When the Fe-Co-Ni compound Fe5Co2Ni (I4/mmm, no. 139) (biaxially strained by +2% in the (001) plane) is calculated with r²SCAN, the electronic density of states near the Fermi level (within about 0.2 eV) is 0.578 states/eV per atom, the spin polarization P close to the Fermi level is -55.42 %, the largest local magnetic moment (spin contribution) is 3.012 μB and the avg. in-plane stress (+ = tension) is 5.490 GPa.
We ran rev-vdW-DF2 on CrSeSO8 (Cm, no. 8) and found that its largest local magnetic moment (spin contribution) is 2.061 μB.
We ran r²SCAN on K3CeSb2S8 (P2_1/c, no. 14) and found that its largest local magnetic moment (spin contribution) is 0.992 μB.
We ran GGA-PBEsol on KBaTeF (P4/nmm, no. 129) (remark: doubtful) and found that its hole effective mass (harmonic mean over directions) is 1.034 m_e.
When K3BiAs6Se12 (P-3) is calculated with HSE, the calculated bandgap is 2.15 eV.
When Cu2NiMoO6 (R3) is calculated with SevenNet-0 (machine-learned potential), the elastic constant C44 is 21.40 GPa, the Hill-averaged Poisson ratio is 0.382, the aggregate compressional wave velocity VP is 5.093 km/s, the polycrystalline transverse sound velocity is 2.227 km/s and the ΘD (elastic) is 338.7 K.
When KYHfTiO6 (F-43m) is calculated with LDA (remark: doubtful), the hole effective mass (harmonic mean over directions) is 1.159 m_e.
When CS2 (Cmce) (+4.5% biaxial strain in the (010) plane, other dimensions held) is calculated with LDA (remark: doubtful: it relaxed to a cell whose proportions differ from the given one's by over 8%), the avg. in-plane stress (+ = tension) is 0.833 GPa.
We ran GGA-PBEsol on niobium zinc germanide (NbZn2Ge) (P4/mmm, no. 123) and found that its V/N is 15.0 Å³ per atom.
We ran HSE on InBiSb2O8 (I-4, no. 82) and found that its density is 7.619 g/cm^3, its average nearest-neighbor distance ⟨dNN⟩ is 1.970 Å, its a is 5.195 Å, its length of lattice vector c is 11.23 Å and its avg. NN distance at the Sb site (4 neighbors) is 1.904 Å.
When the In-Bi compound In4Bi (C2/m, no. 12) is calculated with GGA-PBEsol, the formation enthalpy is 0.01 eV atom⁻¹.
We ran GGA-PBEsol on the Pt-Hg-Cu compound Pt4HgCu5 (P4/mmm, no. 123) and found that its electronic density of states near the Fermi level (within about 0.2 eV) is 0.677 states/eV per atom.
We ran AM05 on CdGaSiN3 (Cc, no. 9) and found that its calculated bandgap is 1.76 eV.
We ran GGA-PBEsol on the La-Ru-Sn compound La9Ru2Sn3 (P-3m1, no. 164) and found that its V/N is 30.6 Å³ per atom.
We ran M06-SX on chalcopyrite CdGeP2 (I-42d) (+4.5% biaxial strain in the (001) plane) and found that its calculated minimum vertical band gap is 1.410 eV. Measurements on unstrained CdGeP2 (chalcopyrite, I-42d) find a band gap of 1.8 eV (298 K).
When lanthanum palladium platinum silicide (La4PdPt3Si4) (C2, no. 5) (biaxially strained by -1% in the (001) plane) is calculated with r²SCAN, the calculated bandgap is 0.00 eV.
When barium strontium magnesium hydride (BaSrMgH6) (P3m1, no. 156) is calculated with WC, the V/N is 12.8 Å³ per atom.
When SbNiCl6 (R-3, no. 148) (3 GPa) is calculated with r²SCAN (remark: doubtful: the gap is so narrow that the bands may be crossed or inverted), the calculated bandgap is 0.07 eV.
When lanthanum cerium iron germanide (LaCe2Fe3Ge9) (Fmm2, no. 42) (biaxially strained by +0.5% in the (001) plane) is calculated with r²SCAN, the electronic density of states near the Fermi level (within about 0.4 eV) is 1.155 states/eV per atom, the strain energy Es is 0.612 meV/atom and the avg. in-plane stress (+ = tension) is 0.991 GPa.
We ran N12-SX on post-perovskite MgGeO3 and found that its calculated minimum vertical band gap is 5.196 eV. As measured, MgGeO3 (Pbca) has an optical gap of 5.68 eV (polycrystal, 295 K, diffuse reflectance).
When ordered Ba0.5Sr0.5AgO4 (P1, no. 1) (lattice fixed to that of BaSrCu2O8) is calculated with LMBJ, the calculated bandgap is 1.73 eV.
We ran r2SCAN+rVV10 on ordered TaPtSi0.5Ge0.5 (Pm, no. 6) and found that its formation enthalpy is -0.47 eV atom⁻¹.
We ran EAM (force field) on Cu4Ag2Al9 (P-1) and found that its bulk modulus B0 is 110 GPa.
We ran GGA-PBEsol on the Mn-Fe-Pt-Ni compound MnFe3PtNi (Pmm2, no. 25) (7.5 GPa) (remark: doubtful) and found that its a is 2.532 Å, its b-axis length is 3.538 Å, its length of lattice vector c is 7.547 Å, its density is 11.70 g/cm^3, its average nearest-neighbor distance ⟨dNN⟩ is 2.420 Å and its minimum distance from Pt to its nearest neighbors is 2.532 Å.